PBEsol run on delafossite PdCoO2, uniaxially strained by -0.5% along [11-20] finished: volume = 10.0 Å³/atom
MACE-MPA-0 (machine-learned potential) run on MgTiO3 (Pm-3m) finished: volume = 11.4 Å³/atom; vs experimental value: MgTiO3 (R-3): volume 10.26 Å³/atom (diffraction)
MACE-MPA-0 (machine-learned potential) run on Pb3Cd2Se5 (C2/m), ε_biax = -2% in the (001) plane finished: volume = 26.9 Å³/atom
WC run on Pb4SSe2Te (Pmm2) finished: volume = 29.6 Å³/atom
SevenNet-0 (machine-learned potential) run on Na2Cu4S3 (C2/m), -1.2% biaxial strain in the (010) plane finished: volume = 16.4 Å³/atom; vs experimental value: unstrained Na2Cu4S3 (C2/m): volume 16.50 Å³/atom (diffraction)
PET-OMAD-S (machine-learned potential) run on InGa4AlN6 (P3m1) finished: volume = 11.9 Å³/atom
MACE-MPA-0 (machine-learned potential) run on vacancy-ordered double perovskite Cs2SnCl6 (Fm-3m), uniaxially strained by +0.8% along [001] finished: volume = 34.8 Å³/atom; vs experimental value: unstrained Cs2SnCl6 (Fm-3m): volume 30.97 Å³/atom (diffraction)
r²SCAN+D3(BJ) run on InTe (P63/mmc) finished: volume = 30.0 Å³/atom; vs experimental value: InTe (Fm-3m): volume 29.22 Å³/atom (diffraction)